DFT results

revPBE+D3 run on Heusler Co₂FeGa finished: lattice constant a = 5.648 Å [experimental value: a = 5.741 Å (polycrystal, 295 K, powder X-ray diffraction)]
PBEsol, harmonic, on the crystal relaxed again in that run on sulvanite Cu₃VS₄ [P4̄3m, No. 215] (remark: without LO-TO splitting) finished: highest zone-center phonon = 451 cm-1
vdW-DF3-opt2 run on Pt₂B [P6₃/mmc, No. 194] finished: volume = 13 Å³/atom
BEEF-vdW, with its ensemble's spread run on Ni2In-type MnPtGa finished: formation energy = -0.5 eV/atom
revPBE run on rhombohedral B4C [R-3m] finished: lattice constant a = 5.668 Å, lattice constant c = 12.166 Å [experimental value: a = 5.6, c = 12.07 Å]
PBE run on K2NiF4-type Ba₂ZrS₄ finished: volume = 28 Å³/atom
CAM-B3LYP run on Th₂Se₅ [Pbcn, No. 60], structure relaxed at the r²SCAN level finished: theoretical band gap = 3.6 eV
HSE06+D3 run on delafossite CuInO₂ [R3̄m, No. 166] finished: volume = 13 Å³/atom [experimental value: volume = 13.60 Å³/atom (diffraction)]
HSE06+D3 run on Bi₁₂GeO₂₀ [I23, No. 197] finished: lattice constant a = 10.036 Å [experimental value: a = 10.146 Å (body-centred cubic)]
HSE06 run on YbP [Fm3̄m, No. 225] finished: formation energy = -1.2 eV/atom
HSE06+D3 run on La₂Ti₂O₇ [P2₁, No. 4] finished: theoretical least direct gap = 4.54 eV [experimental value: band gap = 3.8 eV (monoclinic perovskite)]
revPBE run on 1T-FeI₂ (remark: it relaxed far from the starting structure) finished: formation energy = -0.1 eV/atom [experimental value: formation enthalpy = -118.1 kJ/mol (powder, 298.15 K, solution calorimetry in aqueous KBr and Br2)]
QSGW run on stibnite (Sb₂S₃), lattice parameters and atomic positions from r2SCAN+rVV10 finished: theoretical least direct gap = 2.23 eV [experimental value: smallest direct gap = 1.72 eV (single crystal, direct, optical absorption)]
LDA run on TiB [Pnma, No. 62] finished: formation energy = -0.9 eV/atom [experimental value: formation enthalpy = -38.3 kcal/mol (298 K, high-temperature equilibrium)]
PBEsol run on BGO (Bi₄Ge₃O₁₂) (remark: of the electrons alone, at long wavelengths) finished: refractive index = 2.16, birefringence = 0.000 [experimental value: refractive index = 2.15 (quoted scintillator value)]
BLYP run on Li₂GeO₃ [Cmc2₁, No. 36] finished: highest phonon at Γ with LO-TO splitting = 835 cm⁻¹